According to DFT-PBE, the cobalt fluoride CoF₃ (R3̄c) (remark: doubtful) has a volume of 12 Å³ per atom. As measured, it has a volume of 12.09 Å³/atom (diffraction).

At the DFT-r2SCAN level, In₃As₂Sb (Imm2) shows a volume of 31 Å³ per atom.

At the GFN1-xTB (tight binding) level, the gallium aluminum arsenide Ga₂AlAs₃ (P4̄m2) shows a volume of 23 Å³ per atom.

At the DFT-r2SCAN level, the tantalum niobium carbide TaNb₂C₃ (C2/m) (ordered C2/m structure with 39% unlike-atom pairs) shows a volume of 11 Å³ per atom.

At the rigid-ion Morse (force field) level, the barium zirconium titanium oxide Ba₃ZrTi₂O₉ (Amm2) (ε_biax = +2% in the (100) plane) (remark: doubtful) shows a volume of 14 Å³ per atom.

At the SCAN level, Ti₅C₂N₃ (R3̄m) shows a volume of 10 Å³ per atom.

At the MACE-MPA-0 (machine-learned potential) level, α-MnTe (uniaxially strained by +1% along [11̄00]) shows a volume of 24 Å³ per atom. In the lab, unstrained MnTe (P63/mmc) shows a volume of 25.08 Å³/atom (diffraction).

At the optB88-vdW level, BN (P6₃/mmc) (ε_biax = +1.2% in the (0001) plane) shows a volume of 9 Å³ per atom. Measurements on unstrained BN (P63/mmc) find a volume of 9.04 Å³/atom (diffraction).

At the GFN1-xTB (tight binding) level, hexagonal close-packed Sn (relaxed from hcp) shows a volume of 20 Å³ per atom. In experiments on Sn (I41/amd), the volume is 27.06 Å³/atom (298 K, diffraction).

According to EAM (force field), TiTaAl2 (P3m1) (remark: doubtful: it relaxed to a cell whose proportions differ from the given one's by over 8%) has a volume of 18 Å³ per atom.

According to DFT-PBE, defect chalcopyrite ZnIn₂Se₄ has a volume of 29 Å³ per atom. Measurements on it find a volume of 26.60 Å³/atom (diffraction).

At the PET-MAD-S 1.6 (machine-learned potential) level, SiGe (I4̄m2) shows a volume of 17 Å³ per atom.